First-principles data

According to MACE-MPA-0 (machine-learned potential), a Ni substitutional on W in D019 WIr₃ (substituted fraction x = 1/6) has an energy of substitution of 1.6 eV.
At the r²SCAN level, PtCu₂Al (space group I4̄m2) shows a lattice constant a of 3.763 angstrom, a c-axis length of 7.340 angstrom, a mass density of 11.16 g cm⁻³, a ⟨dNN⟩ of 2.628 angstrom and a smallest interatomic separation of 2.628 angstrom.
According to r²SCAN, a (010)-cut slab of NiYb (about 10 Å thick, with silver in place of the outermost nickel) has an average DOS within approximately ±0.2 eV of the Fermi level of 0.468 states/eV per atom.
According to vdW-DF2, ordered Sr₀.₇₅Ca₀.₂₅S (space group P4/mmm) has a mh* (harmonic average over directions) of 0.540 mₑ.
At the PBEsol level, MnGaAl (space group Amm2) shows a lattice constant a of 4.206 angstrom, a lattice constant b of 5.227 angstrom, a c-axis length of 8.406 angstrom, a mass density of 5.450 g cm⁻³, a ⟨dNN⟩ of 2.471 angstrom and a mean bond length at the Al site for 10-fold coordination of 2.697 angstrom.
According to r2SCAN+D3(BJ), a neutral Sn vacancy defect (next to 6 Se) in ZrSn₂SSe₅ (space group Cm) (27-atom cell, μi = μi(pure element)) (remark: doubtful: the cell, or its vacuum, may be too small for this result) has an E_form of 3.7 eV.
According to r²SCAN, a neutral Se-on-Ag antisite defect in CsAgAu₂Se₂ (space group C2/m) (supercell of 36 atoms) has an average outward movement of the atoms coordinating the defect site of 0.175 angstrom and a largest host-atom relaxation distance of 0.227 angstrom.
At the r²SCAN level, a neutral Cu vacancy defect in AgCu₂Al₂ (space group P4/mbm) (supercell of 40 atoms) shows an average outward movement of the atoms coordinating the defect site of -0.059 angstrom and a largest host-atom relaxation distance of 0.199 angstrom.
According to r2SCAN+rVV10, ordered In₀.₇₅Al₀.₂₅As (space group Fmm2) has a mean atomic volume of 27 Å³ per atom.
According to r²SCAN, a Pt substitutional on Sn in kesterite-type Cu₂ZnSnSe₄ (substituted fraction x = 1/5) has a lattice constant a of 5.693 angstrom, a c-axis length of 11.23 angstrom, an average bond length at the dopant site (4 nearest neighbors) of 2.450 angstrom and a ΔV_atom/V_atom of -1.510 %.
According to HISS, the (10-10) surface of Hf2NiAsP (space group P63/mmc) (13.0 Å film) has an average DOS within approximately ±0.2 eV of the Fermi level of 0.229 states/eV per atom.
According to rVV10, NpO₂F₂ (space group R3̄m) has a calculated band gap of 0.3 eV.
At the PBEsol level, LaRu₂Sb₂(101) (space group I4/mmm) (t_film = 12.3 Å) shows a WF of 4.5 eV.
At the LDA level, ordered Sn₀.₅Ge₀.₂₅Si₀.₂₅(010) (space group Pm) (H-capped slab of thickness 10.6 Å) shows a calculated min. direct gap of 0.982 eV.
At the r²SCAN level, HfGeSe (space group P4/nmm) shows a mean atomic volume of 19 Å³ per atom. Measurements on HfGeSe (P4/nmm) find a volume of 18.61 Å³/atom (diffraction).
According to r²SCAN, CrNi₅(101̄0) (space group P6̄2m) (t_film = 11.0 Å) (remark: doubtful) has a surface energy per unit area of 2.6 J m⁻².